{"compound": "Cs2HgS2O6", "space_group": "R-3m", "method": "MACE-MPA-0+D3(BJ) (machine-learned potential)", "K0 [GPa]": 37}
{"compound": "GeGa2S4", "space_group": "R-3m", "method": "DFT (LDA)", "volume [Å3/atom]": 18.4}
{"compound": "Ge2SbInTe5", "space_group": "P3m1", "system": "-2.4% biaxial strain in the (0001) plane", "method": "r2SCAN+rVV10", "out-of-plane strain normal to (0001) [%]": 3.269}
{"compound": "ordered In0.125Ga0.75Al0.125N", "space_group": "P-42m", "method": "DFT (PBE)", "volume [Å3/atom]": 12.1}
{"compound": "ordered W0.25Mo0.75S0.75Te1.25", "space_group": "Cm", "method": "r2SCAN+rVV10", "formation energy per atom [eV per atom]": -0.52}
{"compound": "Sr2CaTi3O9", "space_group": "P4/mmm", "system": "at 6 GPa", "method": "AM05", "remark": "doubtful", "orientationally averaged effective hole mass (harmonic average) [mₑ]": 1.095}
{"compound": "LiGdSe2", "space_group": "R-3m", "method": "DFT (PBE)", "largest single-site spin moment (m_max) [μ_B]": 6.925}
{"compound": "TiSi3O8", "space_group": "P3m1", "method": "DFT (PBE)", "orientationally averaged effective hole mass (harmonic average) [mₑ]": 1.464}
{"compound": "Pd3In2Bi2", "space_group": "C2/m", "system": "on the lattice of Ni3In2Bi2", "method": "DFT (r2SCAN)", "mean density of states in a window of roughly ±0.2 eV centred on EF [states/eV per atom]": 0.366}
{"compound": "BaTiO3", "space_group": "Amm2", "system": "+3% uniaxial strain along [010]", "method": "SevenNet-0 (machine-learned potential)", "volume [Å3/atom]": 14.0, "experimental value": "unstrained BaTiO3 (Amm2): volume = 12.87 Å³/atom (diffraction)"}
{"compound": "ScBiMn2O6", "space_group": "R3", "system": "+2.4% uniaxial strain along [0001]", "method": "PBE0", "largest single-site spin moment (m_max) [μ_B]": 4.310}
{"compound": "orthorhombic SiSe2", "system": "+1.5% biaxial strain in the (100) plane", "method": "r2SCAN+D3(BJ)", "volume [Å3/atom]": 28.5, "experimental value": "unstrained SiSe2 (Ibam): volume = 28.28 Å³/atom (diffraction)"}